Relaxed structures from a DFT study of Fe on Li's site in LiNbO3 (R3c)

They can include metastable forms and reference structures, such as a clean host or a free molecule. Learned potentials proposed many of the starting structures, and made any amorphous part.

A periodic cell (FeLi15Nb16O48, charge +1, atomic moments summing to 3.9 μB), relaxed in r2SCAN with forces of up to 0.15 eV/Å left:
80
Lattice="-5.1376 -8.8986 0 -10.2753 0 0 -5.1376 -2.9662 -9.2559" pbc="T T T"
Fe -5.141 -2.961 -9.098
Nb -17.902 -10.345 -8.561
Nb -12.908 -10.329 -8.561
Nb -15.416 -6.012 -8.561
Nb -10.272 -5.928 -8.543
O -9.368 -10.551 -7.706
O -14.543 -10.544 -7.667
O -17.27 -8.829 -7.662
O -12.155 -8.841 -7.67
O -14.424 -7.324 -7.663
O -9.273 -7.291 -7.674
O -11.956 -6.123 -7.678
O -6.814 -6.111 -7.677
O -14.726 -4.408 -7.702
O -9.596 -4.38 -7.673
O -11.854 -2.845 -7.668
O -6.732 -2.838 -7.699
Li -10.264 -8.887 -6.951
Li -15.41 -8.9 -6.865
Li -12.832 -4.461 -6.946
Li -7.719 -4.45 -6.948
Nb -12.833 -7.41 -6.222
Nb -7.712 -7.405 -6.225
Nb -10.277 -2.972 -6.222
Nb -5.138 -2.962 -6.225
O -16.093 -10.323 -5.358
O -10.963 -10.324 -5.358
O -13.838 -8.774 -5.358
O -8.702 -8.778 -5.366
O -16.31 -7.594 -5.351
O -13.527 -5.87 -5.364
O -8.391 -5.864 -5.357
O -11.272 -4.335 -5.355
O -6.127 -4.332 -5.355
O -13.736 -3.14 -5.354
O -8.599 -3.143 -5.356
O -11.161 -7.592 -5.348
Li -12.859 -10.378 -4.628
Li -7.697 -10.361 -4.635
Li -15.398 -5.945 -4.629
Li -10.272 -5.927 -4.637
Nb -15.41 -8.894 -3.915
Nb -10.28 -8.899 -3.929
Nb -7.692 -4.454 -3.927
Nb -12.838 -4.433 -3.928
O -6.818 -9.084 -3.053
O -11.948 -9.079 -3.037
O -9.592 -7.36 -3.041
O -14.728 -7.349 -3.049
O -11.854 -5.809 -3.043
O -6.723 -5.813 -3.026
O -9.383 -4.636 -3.05
O -4.243 -4.629 -3.045
O -12.151 -2.914 -3.028
O -7.021 -2.911 -3.038
O -9.277 -1.363 -3.048
O -4.144 -1.362 -3.042
Li -12.851 -7.404 -2.343
Li -7.709 -7.433 -2.341
Li -10.25 -2.966 -2.348
Li -5.136 -2.965 -2.308
Nb -10.276 -5.927 -1.652
Nb -5.118 -5.907 -1.623
Nb -7.699 -1.503 -1.623
Nb -2.593 -1.474 -1.623
O -13.569 -8.862 -0.719
O -8.388 -8.826 -0.74
O -11.271 -7.301 -0.746
O -6.089 -7.316 -0.72
O -13.729 -6.113 -0.733
O -8.599 -6.106 -0.736
O -10.965 -4.388 -0.743
O -5.816 -4.389 -0.73
O -8.712 -2.852 -0.743
O -3.564 -2.839 -0.731
O -6.037 -1.662 -0.722
O -11.168 -1.609 -0.712
Li -7.684 -4.431 -0.001
Li -2.592 -4.435 0.001
Li -5.131 -0.02 0

A periodic cell (FeLi15Nb16O48, charge +3, atomic moments summing to 2 μB), relaxed in r2SCAN with forces of up to 0.31 eV/Å left:
80
Lattice="-5.1376 -8.8986 0 -10.2753 0 0 -5.1376 -2.9662 -9.2559" pbc="T T T"
Li -7.771 -7.404 -9.249
Fe -5.132 -2.937 -9.018
Nb -17.854 -10.364 -8.597
Nb -12.913 -10.299 -8.583
Nb -15.471 -6.036 -8.608
Nb -10.273 -5.926 -8.536
O -9.434 -10.65 -7.789
O -14.788 -4.265 -7.821
O -6.614 -2.853 -7.779
O -14.49 -10.56 -7.651
O -12.165 -8.834 -7.675
O -9.274 -7.293 -7.674
O -11.959 -6.12 -7.68
O -6.824 -6.118 -7.674
O -9.593 -4.378 -7.674
O -11.839 -2.85 -7.672
O -17.32 -8.868 -7.646
O -14.44 -7.244 -7.648
Li -10.279 -8.887 -6.983
Li -7.715 -4.458 -6.989
Li -12.837 -4.45 -6.994
Li -15.414 -8.89 -6.833
Nb -12.831 -7.386 -6.212
Nb -7.741 -7.416 -6.209
Nb -10.257 -2.988 -6.21
Nb -5.141 -2.953 -6.125
O -16.075 -10.333 -5.368
O -13.847 -8.753 -5.374
O -8.741 -8.792 -5.365
O -16.329 -7.614 -5.365
O -13.523 -5.835 -5.361
O -8.573 -3.168 -5.355
O -11.002 -10.324 -5.337
O -11.174 -7.589 -5.326
O -8.39 -5.873 -5.33
O -6.096 -4.361 -5.332
O -11.262 -4.336 -5.328
O -13.722 -3.106 -5.342
Li -15.384 -5.992 -4.651
Li -10.271 -5.937 -4.668
Li -12.904 -10.373 -4.635
Li -17.951 -10.328 -4.643
Nb -15.41 -8.897 -3.928
Nb -10.303 -8.895 -3.91
Nb -7.688 -4.478 -3.91
Nb -12.806 -4.42 -3.923
O -6.823 -9.092 -3.072
O -14.732 -7.342 -3.071
O -9.269 -1.368 -3.071
O -11.964 -9.066 -3.001
O -9.609 -7.35 -3.023
O -11.844 -5.794 -3.018
O -6.731 -5.836 -2.979
O -9.375 -4.647 -3.019
O -4.226 -4.632 -3.01
O -12.138 -2.907 -3
O -7.034 -2.924 -3.018
O -4.152 -1.339 -3.011
Li -7.728 -7.464 -2.409
Li -12.865 -7.388 -2.409
Li -10.229 -2.955 -2.398
Li -5.136 -2.95 -2.285
Nb -10.262 -5.931 -1.668
Nb -5.069 -5.891 -1.659
Nb -7.722 -1.524 -1.633
Nb -2.591 -1.449 -1.626
O -8.375 -8.798 -0.757
O -8.728 -2.853 -0.751
O -13.719 -8.898 -0.667
O -11.275 -7.319 -0.745
O -13.717 -6.133 -0.74
O -8.571 -6.111 -0.736
O -10.978 -4.371 -0.742
O -5.798 -4.429 -0.715
O -3.552 -2.809 -0.724
O -6.071 -1.672 -0.717
O -11.126 -1.467 -0.662
O -5.934 -7.477 -0.641
Li -7.669 -4.398 -0.002
Li -5.11 -0.06 -0.009

A periodic cell (FeLi15Nb16O48, charge +3, atomic moments summing to 3.9 μB), relaxed in r2SCAN with forces of up to 0.35 eV/Å left:
80
Lattice="-5.1376 -8.8986 0 -10.2753 0 0 -5.1376 -2.9662 -9.2559" pbc="T T T"
Li -10.278 -3.019 -9.25
Fe -5.131 -2.971 -9.11
Nb -17.861 -10.359 -8.585
Nb -15.472 -6.05 -8.616
Nb -12.914 -10.332 -8.534
Nb -10.275 -5.927 -8.53
O -9.434 -10.651 -7.797
O -14.802 -4.26 -7.842
O -17.303 -8.853 -7.651
O -12.171 -8.829 -7.678
O -9.265 -7.292 -7.676
O -11.961 -6.114 -7.674
O -6.82 -6.097 -7.673
O -9.601 -4.381 -7.665
O -11.843 -2.848 -7.67
O -6.7 -2.826 -7.674
O -14.529 -10.545 -7.64
O -14.443 -7.251 -7.645
Li -10.267 -8.901 -7.019
Li -7.718 -4.45 -6.957
Li -12.84 -4.439 -6.996
Li -15.42 -8.888 -6.837
Nb -12.837 -7.39 -6.214
Nb -7.73 -7.412 -6.212
Nb -10.259 -2.977 -6.208
Nb -5.161 -2.96 -6.134
O -16.084 -10.334 -5.354
O -13.843 -8.757 -5.372
O -8.726 -8.789 -5.371
O -16.322 -7.609 -5.362
O -13.529 -5.848 -5.356
O -13.732 -3.124 -5.358
O -10.986 -10.318 -5.334
O -11.163 -7.583 -5.332
O -8.387 -5.87 -5.327
O -6.096 -4.369 -5.328
O -11.267 -4.339 -5.327
O -8.586 -3.169 -5.344
Li -17.961 -10.343 -4.659
Li -15.386 -5.988 -4.67
Li -10.262 -5.926 -4.66
Li -12.892 -10.38 -4.638
Nb -15.41 -8.899 -3.92
Nb -10.31 -8.866 -3.935
Nb -7.693 -4.483 -3.907
Nb -12.787 -4.429 -3.928
O -6.822 -9.082 -3.062
O -14.728 -7.35 -3.058
O -9.267 -1.366 -3.061
O -11.948 -9.064 -3.02
O -9.601 -7.343 -3.026
O -11.845 -5.796 -3.016
O -6.732 -5.837 -2.973
O -9.374 -4.642 -3.018
O -4.229 -4.629 -3.01
O -12.144 -2.906 -3.003
O -7.018 -2.92 -3.034
O -4.147 -1.339 -3.023
Li -12.856 -7.418 -2.352
Li -7.715 -7.445 -2.382
Li -10.239 -2.956 -2.4
Li -5.139 -2.945 -2.302
Nb -10.245 -5.943 -1.651
Nb -5.053 -5.867 -1.679
Nb -2.656 -1.441 -1.661
Nb -7.696 -1.537 -1.642
O -13.61 -8.874 -0.715
O -8.386 -8.811 -0.729
O -5.96 -7.493 -0.66
O -11.266 -7.307 -0.736
O -13.72 -6.132 -0.731
O -8.572 -6.12 -0.732
O -10.975 -4.363 -0.748
O -5.803 -4.442 -0.701
O -8.722 -2.842 -0.738
O -3.552 -2.816 -0.727
O -6.043 -1.686 -0.727
O -11.13 -1.453 -0.68
Li -7.664 -4.422 0.001
Li -2.632 -4.442 0.001

A periodic cell (FeLi15Nb16O48, charge -1, atomic moments summing to 2.1 μB), relaxed in r2SCAN with forces of up to 0.13 eV/Å left:
80
Lattice="-5.1376 -8.8986 0 -10.2753 0 0 -5.1376 -2.9662 -9.2559" pbc="T T T"
Li -12.872 -7.418 -9.25
Li -15.405 -11.824 -9.25
Li -17.951 -7.43 -9.244
Fe -5.144 -2.951 -8.993
Nb -18.033 -10.415 -8.587
Nb -12.767 -10.391 -8.598
Nb -15.411 -5.881 -8.581
Nb -10.272 -5.931 -8.557
O -14.521 -10.621 -7.678
O -12.147 -8.866 -7.671
O -17.319 -8.814 -7.671
O -14.392 -7.294 -7.685
O -9.287 -7.284 -7.667
O -11.947 -6.126 -7.681
O -6.796 -6.092 -7.683
O -9.601 -4.41 -7.662
O -11.884 -2.836 -7.669
O -9.461 -10.453 -7.604
O -14.618 -4.385 -7.605
O -6.75 -2.956 -7.601
Li -15.406 -8.908 -7.035
Li -10.3 -8.843 -6.886
Li -12.779 -4.452 -6.901
Li -7.732 -4.496 -6.897
Nb -7.681 -7.455 -6.265
Nb -12.883 -7.412 -6.26
Nb -10.252 -2.909 -6.271
Nb -5.139 -2.959 -6.209
O -16.112 -10.309 -5.36
O -13.843 -8.794 -5.369
O -11.173 -7.611 -5.38
O -13.52 -5.881 -5.353
O -8.369 -5.869 -5.386
O -11.284 -4.322 -5.387
O -10.998 -10.332 -5.304
O -8.702 -8.765 -5.345
O -16.294 -7.582 -5.35
O -6.105 -4.346 -5.304
O -8.616 -3.152 -5.336
O -13.73 -3.105 -5.305
Li -10.268 -5.932 -4.659
Li -7.712 -10.352 -4.628
Li -15.388 -5.926 -4.629
Li -7.721 -1.497 -4.628
Nb -15.409 -8.893 -3.929
Nb -10.303 -8.884 -3.939
Nb -7.705 -4.482 -3.941
Nb -12.792 -4.418 -3.949
O -6.819 -9.072 -3.063
O -14.706 -7.362 -3.059
O -9.602 -7.352 -3.051
O -11.848 -5.807 -3.052
O -9.38 -4.642 -3.054
O -4.225 -4.638 -3.059
O -9.29 -1.373 -3.062
O -11.968 -9.062 -3.027
O -6.718 -5.832 -3.03
O -12.129 -2.905 -3.022
O -7.03 -2.921 -3.041
O -4.153 -1.352 -3.042
Li -5.134 -2.972 -2.351
Li -12.822 -7.381 -2.337
Li -7.729 -7.42 -2.339
Li -10.246 -2.998 -2.326
Nb -5.104 -5.896 -1.653
Nb -10.277 -5.929 -1.599
Nb -7.7 -1.509 -1.641
Nb -2.601 -1.47 -1.634
O -8.409 -8.815 -0.765
O -6.095 -7.309 -0.768
O -13.709 -6.105 -0.75
O -8.724 -2.869 -0.765
O -13.565 -8.859 -0.744
O -11.264 -7.293 -0.72
O -8.611 -6.106 -0.708
O -10.966 -4.385 -0.732
O -5.823 -4.395 -0.743
O -3.559 -2.849 -0.739
O -6.042 -1.653 -0.726
O -11.177 -1.609 -0.736

A periodic cell (FeLi15Nb16O48, charge -1, atomic moments summing to 3.9 μB), relaxed in r2SCAN with forces of up to 0.10 eV/Å left:
80
Lattice="-5.1376 -8.8986 0 -10.2753 0 0 -5.1376 -2.9662 -9.2559" pbc="T T T"
Li -17.966 -7.435 -9.241
Fe -10.337 -11.778 -9.026
Nb -17.972 -10.417 -8.622
Nb -12.802 -10.365 -8.586
Nb -15.395 -6.007 -8.612
Nb -10.271 -5.925 -8.555
O -14.526 -10.593 -7.681
O -12.124 -8.858 -7.666
O -14.409 -7.329 -7.675
O -9.294 -7.288 -7.674
O -11.957 -6.128 -7.687
O -6.811 -6.097 -7.658
O -9.592 -4.405 -7.662
O -11.866 -2.858 -7.676
O -9.418 -10.5 -7.63
O -17.339 -8.853 -7.632
O -14.731 -4.406 -7.648
O -6.791 -2.917 -7.594
Li -15.419 -8.931 -6.989
Li -10.259 -8.863 -6.897
Li -12.828 -4.46 -6.945
Li -7.73 -4.5 -6.905
Nb -7.653 -7.42 -6.297
Nb -5.135 -2.975 -6.254
Nb -10.259 -2.929 -6.265
Nb -12.846 -7.421 -6.236
O -16.107 -10.316 -5.366
O -13.826 -8.797 -5.365
O -16.281 -7.59 -5.353
O -11.17 -7.59 -5.36
O -13.525 -5.885 -5.366
O -8.399 -5.867 -5.353
O -11.273 -4.328 -5.375
O -10.984 -10.33 -5.311
O -8.711 -8.72 -5.311
O -6.116 -4.321 -5.28
O -13.722 -3.138 -5.343
O -8.617 -3.147 -5.345
Li -7.712 -10.346 -4.65
Li -15.391 -5.924 -4.636
Li -10.264 -5.937 -4.649
Li -7.711 -1.503 -4.621
Nb -10.26 -8.934 -3.97
Nb -7.699 -4.504 -3.974
Nb -12.799 -4.417 -3.957
Nb -15.406 -8.888 -3.927
O -6.81 -9.084 -3.056
O -14.705 -7.359 -3.054
O -11.864 -5.804 -3.057
O -4.234 -4.636 -3.063
O -9.29 -1.366 -3.06
O -11.957 -9.057 -3.018
O -9.628 -7.375 -2.988
O -6.721 -5.843 -3.034
O -9.392 -4.619 -3.028
O -12.129 -2.911 -3.021
O -7.057 -2.93 -3.008
O -4.132 -1.38 -3.041
Li -5.146 -2.97 -2.353
Li -12.826 -7.397 -2.333
Li -7.715 -7.438 -2.341
Li -10.231 -2.972 -2.317
Nb -10.234 -5.926 -1.67
Nb -5.111 -5.881 -1.66
Nb -7.659 -1.492 -1.679
Nb -2.586 -1.486 -1.617
O -8.389 -8.83 -0.753
O -6.112 -7.312 -0.788
O -13.567 -8.848 -0.731
O -11.285 -7.233 -0.683
O -13.737 -6.095 -0.741
O -8.609 -6.091 -0.7
O -10.979 -4.355 -0.73
O -5.83 -4.388 -0.744
O -3.551 -2.862 -0.729
O -8.722 -2.801 -0.71
O -6.017 -1.653 -0.726
O -11.178 -1.566 -0.694
Li -10.264 -8.851 -0.004
Li -7.708 -4.423 -0.008

A periodic cell (FeLi15Nb16O48, atomic moments summing to 3 μB), relaxed in r2SCAN with forces of up to 0.20 eV/Å left:
80
Lattice="-5.1376 -8.8986 0 -10.2753 0 0 -5.1376 -2.9662 -9.2559" pbc="T T T"
Li -15.399 -11.844 -9.25
Li -7.709 -7.401 -9.254
Fe -5.264 -2.978 -9.021
Nb -12.812 -10.38 -8.597
Nb -17.942 -10.35 -8.556
Nb -15.412 -5.944 -8.562
Nb -10.269 -5.931 -8.555
O -14.522 -10.602 -7.69
O -9.399 -10.528 -7.697
O -12.136 -8.866 -7.679
O -17.278 -8.832 -7.662
O -14.408 -7.313 -7.688
O -9.271 -7.294 -7.679
O -11.951 -6.129 -7.689
O -6.813 -6.097 -7.679
O -9.591 -4.406 -7.665
O -11.863 -2.837 -7.669
O -14.676 -4.422 -7.615
O -6.752 -2.914 -7.596
Li -15.379 -8.913 -6.949
Li -10.268 -8.88 -6.927
Li -12.795 -4.455 -6.928
Li -7.73 -4.478 -6.898
Nb -12.851 -7.416 -6.254
Nb -10.248 -2.937 -6.255
Nb -7.702 -7.403 -6.232
Nb -5.131 -2.983 -6.204
O -16.092 -10.311 -5.367
O -13.84 -8.785 -5.377
O -8.696 -8.769 -5.363
O -16.302 -7.581 -5.355
O -11.169 -7.601 -5.364
O -13.515 -5.881 -5.367
O -8.388 -5.865 -5.362
O -11.266 -4.323 -5.379
O -10.962 -10.32 -5.341
O -6.114 -4.345 -5.304
O -13.713 -3.118 -5.33
O -8.6 -3.148 -5.337
Li -12.849 -10.38 -4.631
Li -7.695 -10.352 -4.638
Li -15.386 -5.939 -4.625
Li -10.279 -5.921 -4.635
Nb -12.812 -4.424 -3.952
Nb -15.407 -8.893 -3.931
Nb -10.29 -8.89 -3.938
Nb -7.695 -4.448 -3.911
O -6.815 -9.081 -3.068
O -14.713 -7.351 -3.061
O -11.848 -5.807 -3.06
O -4.231 -4.634 -3.06
O -9.276 -1.358 -3.053
O -4.147 -1.36 -3.05
O -11.959 -9.07 -3.026
O -9.597 -7.361 -3.048
O -6.727 -5.82 -3.031
O -9.386 -4.637 -3.036
O -12.136 -2.911 -3.03
O -7.026 -2.912 -3.022
Li -12.833 -7.372 -2.351
Li -7.715 -7.425 -2.339
Li -10.246 -2.968 -2.33
Li -5.138 -2.966 -2.324
Nb -10.28 -5.924 -1.621
Nb -5.106 -5.897 -1.645
Nb -7.71 -1.47 -1.607
Nb -2.603 -1.478 -1.643
O -8.407 -8.826 -0.768
O -11.301 -7.309 -0.752
O -6.125 -7.297 -0.787
O -8.722 -2.844 -0.751
O -13.609 -8.877 -0.681
O -13.724 -6.109 -0.736
O -8.631 -6.101 -0.711
O -10.98 -4.399 -0.729
O -5.818 -4.39 -0.742
O -3.567 -2.849 -0.745
O -11.168 -1.619 -0.745
O -6.043 -1.647 -0.716
Li -7.714 -4.444 -0.001

A periodic cell (FeLi15Nb16O48, atomic moments summing to 4.9 μB), relaxed in r2SCAN with forces of up to 0.14 eV/Å left:
80
Lattice="-5.1376 -8.8986 0 -10.2753 0 0 -5.1376 -2.9662 -9.2559" pbc="T T T"
Fe -5.122 -2.996 -9.086
Nb -17.889 -10.375 -8.597
Nb -12.904 -10.321 -8.562
Nb -15.406 -6.046 -8.619
Nb -10.271 -5.924 -8.543
O -14.541 -10.547 -7.669
O -9.379 -10.534 -7.692
O -12.147 -8.846 -7.66
O -14.413 -7.338 -7.667
O -9.287 -7.291 -7.673
O -11.956 -6.121 -7.677
O -6.819 -6.098 -7.664
O -14.753 -4.42 -7.655
O -9.587 -4.386 -7.664
O -11.846 -2.864 -7.666
O -6.735 -2.842 -7.714
O -17.302 -8.849 -7.625
Li -10.251 -8.89 -6.95
Li -12.846 -4.469 -6.959
Li -7.703 -4.448 -6.956
Li -15.417 -8.908 -6.883
Nb -7.67 -7.392 -6.274
Nb -5.097 -2.965 -6.264
Nb -12.847 -7.407 -6.223
Nb -10.284 -2.974 -6.22
O -16.098 -10.324 -5.357
O -10.971 -10.323 -5.356
O -13.835 -8.781 -5.353
O -13.535 -5.867 -5.364
O -8.604 -3.131 -5.36
O -8.709 -8.726 -5.326
O -16.293 -7.589 -5.349
O -11.176 -7.582 -5.348
O -8.402 -5.857 -5.35
O -11.266 -4.343 -5.349
O -6.128 -4.29 -5.324
O -13.716 -3.131 -5.347
Li -10.27 -5.94 -4.658
Li -7.696 -10.336 -4.645
Li -15.4 -5.922 -4.63
Li -7.711 -1.49 -4.635
Nb -10.268 -8.934 -3.981
Nb -7.686 -4.488 -3.972
Nb -15.409 -8.89 -3.912
Nb -12.837 -4.43 -3.921
O -6.822 -9.084 -3.055
O -11.959 -9.067 -3.023
O -14.719 -7.355 -3.036
O -9.625 -7.382 -3.005
O -11.864 -5.809 -3.046
O -6.717 -5.829 -3.034
O -9.39 -4.618 -3.038
O -4.246 -4.633 -3.045
O -12.144 -2.918 -3.02
O -7.055 -2.926 -3.001
O -9.293 -1.36 -3.043
O -4.144 -1.382 -3.047
Li -12.833 -7.409 -2.329
Li -7.702 -7.44 -2.342
Li -10.245 -2.96 -2.33
Li -5.151 -2.982 -2.32
Nb -10.228 -5.926 -1.709
Nb -7.655 -1.496 -1.675
Nb -5.129 -5.914 -1.615
Nb -2.611 -1.476 -1.624
O -13.577 -8.853 -0.691
O -8.403 -8.83 -0.74
O -11.285 -7.255 -0.709
O -6.095 -7.332 -0.725
O -13.746 -6.101 -0.725
O -8.576 -6.104 -0.736
O -10.976 -4.389 -0.73
O -5.827 -4.391 -0.728
O -3.562 -2.851 -0.725
O -8.723 -2.797 -0.705
O -6.019 -1.659 -0.721
O -11.188 -1.607 -0.725
Li -10.271 -8.896 -0.003
Li -7.688 -4.407 -0.012
Li -2.576 -4.446 -0.003

A periodic cell (FeLi15Nb16O48, charge +2, atomic moments summing to 4.8 μB), relaxed in r2SCAN with forces of up to 0.28 eV/Å left:
80
Lattice="-5.1376 -8.8986 0 -10.2753 0 0 -5.1376 -2.9662 -9.2559" pbc="T T T"
Li -12.816 -7.387 -9.251
Li -7.74 -7.395 -9.247
Fe -5.136 -2.959 -9.201
Nb -17.884 -10.351 -8.562
Nb -12.906 -10.313 -8.558
Nb -15.432 -6.019 -8.555
Nb -10.273 -5.929 -8.529
O -14.52 -10.551 -7.652
O -9.389 -10.623 -7.749
O -12.155 -8.833 -7.668
O -9.276 -7.297 -7.671
O -11.961 -6.121 -7.676
O -6.825 -6.115 -7.677
O -14.768 -4.358 -7.743
O -9.592 -4.381 -7.67
O -11.844 -2.85 -7.67
O -6.662 -2.827 -7.743
O -17.287 -8.844 -7.646
O -14.43 -7.302 -7.648
Li -10.261 -8.906 -6.971
Li -12.854 -4.455 -6.974
Li -7.704 -4.437 -6.978
Li -15.41 -8.897 -6.846
Nb -12.83 -7.401 -6.213
Nb -7.722 -7.408 -6.214
Nb -10.272 -2.978 -6.214
Nb -5.137 -2.96 -6.177
O -16.088 -10.328 -5.36
O -10.972 -10.319 -5.358
O -13.839 -8.766 -5.361
O -8.714 -8.783 -5.364
O -16.316 -7.598 -5.355
O -13.527 -5.859 -5.361
O -6.123 -4.341 -5.353
O -8.59 -3.149 -5.355
O -11.162 -7.585 -5.331
O -8.398 -5.867 -5.341
O -11.267 -4.34 -5.339
O -13.729 -3.13 -5.349
Li -17.964 -10.351 -4.639
Li -12.871 -10.373 -4.637
Li -15.396 -5.958 -4.639
Li -10.273 -5.931 -4.64
Nb -15.41 -8.896 -3.92
Nb -10.288 -8.881 -3.923
Nb -7.706 -4.469 -3.928
Nb -12.816 -4.436 -3.926
O -6.818 -9.085 -3.055
O -9.278 -1.363 -3.05
O -11.95 -9.074 -3.026
O -14.73 -7.352 -3.049
O -9.593 -7.358 -3.025
O -11.849 -5.808 -3.026
O -6.724 -5.812 -3.018
O -9.381 -4.637 -3.028
O -4.238 -4.632 -3.036
O -12.151 -2.914 -3.018
O -7.023 -2.911 -3.035
O -4.147 -1.359 -3.034
Li -12.854 -7.411 -2.359
Li -7.698 -7.434 -2.346
Li -10.257 -2.955 -2.347
Li -5.133 -2.965 -2.306
Nb -10.274 -5.925 -1.639
Nb -5.094 -5.881 -1.644
Nb -7.688 -1.541 -1.644
Nb -2.628 -1.466 -1.642
O -13.62 -8.872 -0.721
O -8.384 -8.828 -0.732
O -6.056 -7.358 -0.721
O -11.276 -7.306 -0.738
O -13.735 -6.118 -0.721
O -8.588 -6.109 -0.728
O -10.966 -4.378 -0.735
O -5.813 -4.396 -0.725
O -8.713 -2.846 -0.732
O -3.564 -2.831 -0.728
O -6.044 -1.665 -0.72
O -11.151 -1.563 -0.714
Li -5.127 -0.035 0.001

A periodic cell (FeLi15Nb16O48, charge +5), relaxed in r2SCAN with forces of up to 0.35 eV/Å left:
80
Lattice="-5.1376 -8.8986 0 -10.2753 0 0 -5.1376 -2.9662 -9.2559" pbc="T T T"
Li -12.788 -7.387 -9.251
Fe -5.132 -2.968 -9.125
Nb -17.865 -10.338 -8.575
Nb -12.928 -10.299 -8.574
Nb -15.443 -6.052 -8.577
Nb -10.276 -5.935 -8.517
O -9.446 -10.68 -7.819
O -14.802 -4.273 -7.818
O -6.573 -2.844 -7.814
O -12.16 -8.844 -7.672
O -9.269 -7.302 -7.669
O -11.97 -6.131 -7.676
O -6.822 -6.1 -7.685
O -9.601 -4.381 -7.666
O -11.85 -2.846 -7.682
O -14.498 -10.556 -7.637
O -17.297 -8.858 -7.635
O -14.444 -7.28 -7.63
Li -10.284 -8.901 -7.038
Li -7.708 -4.453 -7.046
Li -12.838 -4.444 -7.048
Li -15.409 -8.9 -6.811
Nb -12.842 -7.381 -6.211
Nb -7.735 -7.43 -6.218
Nb -10.252 -2.984 -6.216
Nb -5.134 -2.961 -6.128
O -16.067 -10.334 -5.36
O -13.849 -8.748 -5.361
O -16.332 -7.619 -5.355
O -10.996 -10.324 -5.343
O -8.731 -8.78 -5.346
O -11.169 -7.584 -5.318
O -8.397 -5.87 -5.33
O -13.521 -5.843 -5.34
O -6.09 -4.361 -5.329
O -11.26 -4.342 -5.328
O -8.574 -3.167 -5.35
O -13.716 -3.101 -5.338
Li -12.908 -10.371 -4.734
Li -17.943 -10.322 -4.716
Li -15.386 -5.994 -4.718
Li -10.276 -5.936 -4.674
Nb -7.718 -4.544 -3.955
Nb -12.754 -4.406 -3.95
Nb -15.412 -8.9 -3.918
Nb -10.348 -8.846 -3.947
O -6.828 -9.085 -3.059
O -14.727 -7.346 -3.051
O -9.274 -1.377 -3.056
O -11.976 -9.049 -2.977
O -9.622 -7.358 -3.016
O -11.836 -5.779 -3.012
O -6.728 -5.844 -2.976
O -9.361 -4.656 -3.011
O -4.211 -4.603 -3.008
O -12.12 -2.9 -2.978
O -7.006 -2.945 -3.021
O -4.18 -1.346 -3.008
Li -7.738 -7.451 -2.417
Li -12.851 -7.367 -2.423
Li -10.227 -2.979 -2.408
Li -5.128 -2.965 -2.309
Nb -5.04 -5.81 -1.728
Nb -7.649 -1.638 -1.736
Nb -2.716 -1.454 -1.72
Nb -10.273 -5.933 -1.646
O -13.838 -8.928 -0.658
O -8.344 -8.816 -0.727
O -5.907 -7.531 -0.667
O -11.304 -7.316 -0.744
O -13.741 -6.169 -0.727
O -8.566 -6.133 -0.737
O -10.959 -4.354 -0.739
O -5.801 -4.431 -0.707
O -8.75 -2.811 -0.73
O -3.558 -2.809 -0.718
O -6.071 -1.675 -0.709
O -11.089 -1.359 -0.662
Li -2.627 -4.415 -0.004
Li -5.143 -0.064 -0.004

A periodic cell (FeLi15Nb16O48, charge +5, atomic moments summing to 2.1 μB), relaxed in r2SCAN with forces of up to 0.22 eV/Å left:
80
Lattice="-5.1376 -8.8986 0 -10.2753 0 0 -5.1376 -2.9662 -9.2559" pbc="T T T"
Fe -5.132 -2.96 -9.029
Nb -17.83 -10.349 -8.578
Nb -12.911 -10.28 -8.598
Nb -15.477 -6.048 -8.576
Nb -10.32 -5.878 -8.577
O -9.44 -10.671 -7.8
O -14.788 -4.279 -7.8
O -6.578 -2.849 -7.801
O -14.475 -10.594 -7.658
O -12.191 -8.828 -7.661
O -9.311 -7.322 -7.705
O -11.973 -6.122 -7.677
O -6.853 -6.109 -7.692
O -9.6 -4.402 -7.662
O -11.844 -2.84 -7.657
O -17.26 -8.857 -7.608
O -14.476 -7.272 -7.62
Li -10.341 -8.939 -6.993
Li -12.855 -4.428 -6.977
Li -7.687 -4.429 -7.003
Li -15.35 -8.97 -6.897
Nb -7.911 -7.43 -6.328
Nb -12.839 -7.345 -6.21
Nb -10.254 -2.994 -6.199
Nb -5.124 -2.962 -6.114
O -16.042 -10.334 -5.353
O -8.768 -8.81 -5.391
O -13.915 -8.709 -5.377
O -13.525 -5.81 -5.364
O -8.564 -3.205 -5.359
O -11.011 -10.325 -5.347
O -11.191 -7.59 -5.313
O -16.347 -7.542 -5.305
O -8.365 -5.93 -5.302
O -6.093 -4.359 -5.326
O -11.257 -4.348 -5.318
O -13.711 -3.091 -5.326
Li -12.892 -10.387 -4.677
Li -17.934 -10.318 -4.661
Li -15.346 -5.925 -4.624
Li -10.274 -5.941 -4.617
Nb -15.363 -8.932 -3.888
Nb -10.349 -8.884 -3.909
Nb -7.671 -4.491 -3.914
Nb -12.773 -4.4 -3.92
O -6.826 -9.065 -3.109
O -11.986 -9.069 -2.991
O -14.71 -7.37 -3.031
O -9.626 -7.364 -3.018
O -11.84 -5.789 -3.004
O -6.706 -5.844 -2.989
O -9.359 -4.67 -3.021
O -4.207 -4.64 -3.01
O -12.118 -2.892 -2.99
O -7.023 -2.931 -3.001
O -9.266 -1.412 -3.034
O -4.155 -1.344 -3.02
Li -12.848 -7.38 -2.388
Li -7.73 -7.446 -2.415
Li -10.231 -2.995 -2.385
Li -5.118 -2.966 -2.33
Nb -10.265 -5.922 -1.672
Nb -5.036 -5.875 -1.67
Nb -2.646 -1.426 -1.682
Nb -7.715 -1.58 -1.648
O -8.363 -8.795 -0.763
O -10.961 -4.343 -0.755
O -11.286 -7.316 -0.735
O -13.719 -6.129 -0.696
O -8.564 -6.11 -0.741
O -5.795 -4.424 -0.724
O -8.72 -2.848 -0.711
O -3.546 -2.781 -0.724
O -6.064 -1.65 -0.703
O -11.081 -1.379 -0.656
O -13.784 -8.905 -0.644
O -5.928 -7.501 -0.642
Li -2.607 -4.414 -0.071
Li -7.674 -4.425 -0.013
Li -5.095 -0.019 -0.016
